wurtzite ZnS; mTASK; electron effective mass m* 0.24 m0; vs expt.: electron mass 0.28 m_e (experimental value quoted from Madelung's 1992 compilation)
GaAlSeS, two-dimensional structure, two layers, parallel, Se over S; rVV10; theoretical minimum direct band gap 1.636 eV
intermetallic PdGa [Pm$\bar{3}$m]; PET-OMat-S (machine-learned potential); longitudinal wave speed c$_{L}$ in a polycrystal 4.142 km/s; polycrystalline transverse sound velocity 1.691 km/s; elastic-constant Debye temperature T$_{D}$ 230.4 K
hafnium titanium germanide HfTiGe [P4/nmm]; WC; average DOS within approximately ±0.4 eV of the Fermi level 0.772 states/eV per atom
TiRh$_{4}$ZnCdAl [P4/mmm], 3 + 3 superlattice; DFT (r2SCAN); formation energy per atom -0.72 eV/atom
D022 NbAl3 [I4/mmm]; MS0; average DOS within approximately ±0.4 eV of the Fermi level 0.159 states/eV per atom
Pb2H2O2ClBr [P3m1]; DD-RSH-CAM; optical transition energy (median) 8.085 eV
Y$_{2}$InGaC$_{2}$O$_{2}$ [P3m1], 2 + 2 superlattice; MACE-MPA-0 (machine-learned potential); formation energy per atom -1.27 eV/atom
Mn2FeIr2CoAlGa [Pmm2], 1 + 1 superlattice; DFT-LDA; maximum spin magnetic moment on a single atom 2.940 μB
intermetallic Ba$_{4}$Sr$_{6}$PdPt [Pmmn], 2 + 2 superlattice; DFT (r2SCAN); ρ 3.740 g/cm^3; mean NN distance 3.488 Å; cell parameter a 4.503 Å; length of lattice vector b 6.019 Å; c-axis lattice parameter 45.11 Å; mean separation ⟨d⟩ between palladium and its 6 closest neighbors 3.038 Å
intermetallic Ti$_{2}$Pd$_{3}$Pt$_{3}$ [R$\bar{3}$m], 1 + 1 superlattice; EAM (force field); bulk modulus B 199 GPa
intermetallic Mo$_{2}$Ag$_{2}$CuAl$_{3}$ [P4mm]; EAM (force field); mean atomic volume 16.5 Å3/atom